## (0001) β-silicon nitride surface (P6₃/m), 5.9 Å thin film
DFT (LDA) results
VBM depth below vacuum: 6.32 eV

## MnNi₆O₈ (R3̄m), neutral Mn antisite on the Ni site (site 2 of 2), 30-atom host supercell
DFT-PBE results
average outward breathing displacement of the defect's nearest neighbours: 0.016 Å
maximum atomic displacement in the host lattice: 0.026 Å

## In₂Mg₅ (C2/m)
PET-MAD-S 1.6 (machine-learned potential) results
remark: doubtful
cell volume per atom: 22.9 Å³ per atom

## calcium diazenide (CaN₂) (I4/mmm), N-site P, 1-in-16 replacement
LAK results
mean density of states in a window of roughly ±0.4 eV centred on EF: 0.444 states/eV per atom

## PbCaTa2O6 (I-42m), N substituting for O (2-fold site), 8.33% N
optB88-vdW results
mean density of states in a window of roughly ±0.4 eV centred on EF: 0.301 states/eV per atom

## cadmium chloride (CdCl₂) (R3̄m), 2D form, 1 monolayer
vdW-DF-cx results
me*: 0.50 mₑ

## 2H-chromium diselenide, Se-site I, doped with 25% iodine and biaxially strained by +1% in the (0001) plane
DFT (LDA) results
cell spin magnetic moment: 1.031 μB
largest local spin magnetic moment μ_spin: 0.943 μB

## Zn₃CdPt₃Li (P4̄m2), Li-site Na, 1-in-4 replacement
DFT-PBEsol results
substitutional energy: 1.38 eV

## Ti₃Pb₂SrO₉ (P4mm), Ti-site vanadium (site 1 of 3), 16.7% V doping
DFT-HSE06 results
calculated energy gap between occupied and unoccupied states: 1.522 eV
cell spin magnetic moment: 1 μB
largest local spin magnetic moment μ_spin: 0.974 μB

## Al₅ScN₆ (C2/m), N-site C (site 2 of 2), 1-in-18 replacement
DFT-PBEsol results
remark: doubtful
cell spin magnetic moment: 0.107 μB
largest local spin magnetic moment μ_spin: 0.020 μB

## GaIn₂P₃ (Imm2)
DFT-r2SCAN results
lattice parameter along the a axis: 4.057 Å
lattice parameter b: 12.20 Å
cell parameter along the c axis: 5.771 Å

## Si3CGe2 (P3m1), neutral C-on-Si antisite (next to 1 C), 24-atom cell
DFT-PBEsol results
maximum atomic displacement in the host lattice: 0.341 Å

## (110) W₂GeSi₃ surface (P4mm), 9.2 Å thin film
rev-vdW-DF2 results
vacuum work function: 4.65 eV

## ZrHfS₄ (P3̄m1), neutral S self-interstitial, 36-atom supercell, elemental reference states
DFT (LDA) results
remark: doubtful: it includes the strain energy of another functional's geometry
E_f: 0.83 eV

## CdI2-type magnesium chloride, 2D form, 3-layer-thick film
DFT (LDA) results
me*: 0.35 mₑ

## MoSTe, Se substituting for S in a sheet, 1 in 12
DFT-PBE results
remark: doubtful
substitutional energy: 0.17 eV

## silver subfluoride (Ag₂F) (P3̄m1)
DFT-PBEsol results
cell volume per atom: 14.3 Å³ per atom
measured: volume = 14.56 Å³/atom (diffraction)

## NbTaLiNaO₆ (R3)
DFT-PBEsol results
enthalpy of formation: -2.73 eV/atom

## MoReS3Se (P3m1), neutral Re vacancy, 24-atom cell
optB88-vdW results
mean density of states in a window of roughly ±0.4 eV centred on EF: 0.314 states/eV per atom

## (010) NiPt₃Si₄ surface (P2₁/m), 3.5 Å thin film
DFT-PBEsol results
mean density of states in a window of roughly ±0.2 eV centred on EF: 0.386 states/eV per atom

## hexagonal diamond silicon (P6₃/mmc), neutral Li in an interstitial position, 36-atom supercell, elemental reference states
PET-MAD-S 1.6 (machine-learned potential) results
E_f: -0.36 eV

## TaNbCN (P3m1), neutral N interstitial, 36-atom cell, from the pure elements
PET-OMAD-S (machine-learned potential) results
remark: doubtful
E_f: 1.76 eV

## nickel oxide (NiO) (P4₂/mmc), (101) slab, 9.7 Å thin film
PBEsol+U results
VBM depth below vacuum: 6.14 eV
measured: NiO (Fm-3m): ionisation energy = 5.4 eV

## Hf2Zr2CN3 (R3m), (11-20) surface, 8.1 Å film
DFT-r2SCAN results
vacuum work function: 2.96 eV

## Cu₄ZnCa (Cmmm)
DFT-PBEsol results
cell volume per atom: 15.0 Å³ per atom

## Hf₃S₅Se (R3)
HSE06@PBE results
calculated bandgap energy: 1.86 eV
measured: Hf3S5Se (alloy, P-3m1): band gap = 1.73 eV (300 K, optical absorption edge)

## MnCdSe₂ (Cm), Se-site P (next to 3 Cd and 1 Mn), 1-in-16 replacement
DFT-r2SCAN results
substitutional energy: 2.07 eV

## Mg2CdZnO4 (P4mm), (110) surface, 4.4 Å film
DFT-PBE results
remark: doubtful: it includes the strain energy of another functional's geometry
surface formation energy: 0.67 J/m²

## Pb3Sn2S4Se (Cm), neutral Pb vacancy (site 3 of 3), 30-atom cell, from the pure elements
PW91 results
E_f: 1.65 eV

## (001) rutile ruthenium dioxide surface, 7.8 Å thin film
DFT-PBEsol results
vacuum work function: 4.50 eV
measured: RuO2 (P42/mnm): work function = 4.95 eV (uniformly oxidised above 600 C)

## PtSTe (P3m1), S-site Sb, 25% Sb doping
DFT-PBE results
mean density of states in a window of roughly ±0.4 eV centred on EF: 0.301 states/eV per atom

## Ga₃In₃LaLi (P4̄m2)
PET-OMat-S (machine-learned potential) results
mixing energy relative to LiLaIn₆ and LiLaGa₆ in the P4/mmm structure: 22.6 meV atom⁻¹